First-principles data

compound; space group; case; functional; remark; theoretical energy band gap [eV]; lab value
orthorhombic YCuO3; Pbcm; (010) surface plane, 12.1-Å-thick slab; PBEsol; -; 0.5; -
La4AgAl; P4/mmm; (110) surface, 10.9 Å film; HSE06; -; 0.0; -
tetragonal YNi4Sn6; I-42m; (001) surface plane, 9.3-Å-thick slab; HSE12s; -; 0.0; -
Ag8In; I4/mmm; (100) surface, 4.3 Å film; HSE06; -; 0.0; -
orthorhombic Tm2Ni2Al; Immm; -; HISS; -; 0.0; -
orthorhombic BaSr2FeO5; Immm; (010) surface plane, 5.8-Å-thick slab; HSE06; -; 1.2; -
orthorhombic Cu2SnTe3; Imm2; (010) surface plane, 12.9-Å-thick slab; HSE06; doubtful; 0.3; -
orthorhombic ordered Sc0.5In0.5N; Pmma; -; HISS; -; 2.5; -
monoclinic FeSbSe; P2_1/c; (010) surface plane, 12.1-Å-thick slab; HSE06; -; 0.5; -
tetragonal LiAgUF8; I-4m2; -; HSE06; -; 2.6; -
Ta3Pt4; -; (110) slab, approx. thickness 7 Å, Mo instead of the outermost Ta; r2SCAN; -; 0.0; -
tetragonal ordered Mg0.2Cd0.4Hg0.4Se; I-4m2; (100) surface plane, 8.6-Å-thick slab; mTASK; -; 1.8; -
hexagonal Hf3AuCu2Zn3; P-62m; -; optB88-vdW; -; 0.0; -
Ga5NAs4; Imm2; (100) surface, 7.7 Å film; HSE06; -; 2.0; -
orthorhombic Cd2ZnSeTe2; Cmc2_1; (100) surface plane, 19.8-Å-thick slab; PBEsol; -; 1.2; -
Ni2InSn2; -; (100) slab, approximately 9 Å in thickness, {100}-oriented in the parent tetragonal frame, bismuth in place of the outermost tin; WC; -; 0.0; -
tetragonal VW2Si6; I4/mmm; -; HSE06; -; 0.0; -
rhombohedral AgCrTe2; R-3m; -; r2SCAN-L; -; 0.0; -
hexagonal Sc3ZnAl3Ge2; P-62m; (10-10) surface plane, 17.6-Å-thick slab; HSE06; -; 0.0; -
monoclinic NaLa2TlSe3S; Pm; -; r2SCAN; -; 1.9; -
BaAg2Al; -; (11-20) slab, ~11 Å thick, indexed on the ordered crystal's axes, outermost Ag replaced by Au; HSE06; -; 0.0; -
monoclinic Sr2Ta2O7 (strontium pyrotantalate); C2/m; (110) surface plane, 5.6-Å-thick slab; PBEsol; -; 3.8; bulk Sr2Ta2O7 (Cmcm): band gap 4.55 eV (powder)
orthorhombic ordered AlAs0.6Sb0.4; Imm2; (100) surface plane, 8.3-Å-thick slab; HSE06; -; 1.6; -
RuO2; P42/mnm; -; HISS; -; 0.0; band gap 0 eV (a metal, no gap)